{"formula": "alpha-gallium nitride", "xc": "r2SCAN meta-GGA", "mean lattice thermal conductivity at 300 K [W/(m K)]": 232.8, "lattice thermal conductivity across the c axis at 300 K [W/(m K)]": 235.2, "lattice thermal conductivity along the c axis at 300 K [W/(m K)]": 228.1, "mean lattice thermal conductivity at 300 K with a single isotope of each element [W/(m K)]": 318.4, "expt.": "thermal conductivity = 230 W/(m K) (295 K), thermal conductivity = 2 W/(cm K) (single crystal, 1e+18 carriers per cm³, in the basal plane, 298 K, n-type, laser flash), thermal conductivity = 200 W/(m K) (along c)"}
{"formula": "Ga₃BN₄", "sg": "#186", "xc": "PET-MAD-S 1.6 (machine-learned potential)", "mean lattice thermal conductivity at 300 K [W/(m K)]": 69.96, "lattice thermal conductivity across the c axis at 300 K [W/(m K)]": 63.88, "lattice thermal conductivity along the c axis at 300 K [W/(m K)]": 82.11, "mean lattice thermal conductivity at 300 K with a single isotope of each element [W/(m K)]": 76.27}
{"formula": "zirconium germanate", "sg": "#141", "xc": "PET-OMAD-S (machine-learned potential)", "mean lattice thermal conductivity at 300 K [W/(m K)]": 13.58, "lattice thermal conductivity across the c axis at 300 K [W/(m K)]": 12.48, "lattice thermal conductivity along the c axis at 300 K [W/(m K)]": 15.78, "mean lattice thermal conductivity at 300 K with a single isotope of each element [W/(m K)]": 13.82}
{"formula": "GaAl₂P₃", "sg": "#119", "case": "under biaxial strain of +2% in the (001) plane", "xc": "PET-MAD-S 1.6+D3(BJ) (machine-learned potential)", "mean lattice thermal conductivity at 300 K [W/(m K)]": 46.31, "lattice thermal conductivity across the c axis at 300 K [W/(m K)]": 53.21, "mean lattice thermal conductivity at 300 K with a single isotope of each element [W/(m K)]": 47.32}
{"formula": "GaAlAs2", "sg": "P3m1", "xc": "PET-MAD-S 1.6 (machine-learned potential)", "mean lattice thermal conductivity at 300 K [W/(m K)]": 42.33, "lattice thermal conductivity across the c axis at 300 K [W/(m K)]": 45.28, "lattice thermal conductivity along the c axis at 300 K [W/(m K)]": 36.43, "mean lattice thermal conductivity at 300 K with a single isotope of each element [W/(m K)]": 43.19, "expt.": "Al0.5Ga0.5As (alloy, F-43m): thermal conductivity = 11 W/(m K) (alloy)"}
{"formula": "MgZnO₂", "sg": "#129", "xc": "r2SCAN meta-GGA", "mean lattice thermal conductivity at 300 K [W/(m K)]": 14.63, "lattice thermal conductivity across the c axis at 300 K [W/(m K)]": 16.01, "mean lattice thermal conductivity at 300 K with a single isotope of each element [W/(m K)]": 14.90}
{"formula": "NaMg2AlS4", "sg": "I-42m", "xc": "r2SCAN meta-GGA", "mean lattice thermal conductivity at 300 K [W/(m K)]": 7.721, "lattice thermal conductivity across the c axis at 300 K [W/(m K)]": 8.009, "lattice thermal conductivity along the c axis at 300 K [W/(m K)]": 7.147, "mean lattice thermal conductivity at 300 K with a single isotope of each element [W/(m K)]": 7.806}
{"formula": "AlB₂N₃", "sg": "#186", "xc": "PET-OMat-S (machine-learned potential)", "mean lattice thermal conductivity at 300 K [W/(m K)]": 78.36, "lattice thermal conductivity across the c axis at 300 K [W/(m K)]": 87.40, "lattice thermal conductivity along the c axis at 300 K [W/(m K)]": 60.28, "mean lattice thermal conductivity at 300 K with a single isotope of each element [W/(m K)]": 82.26}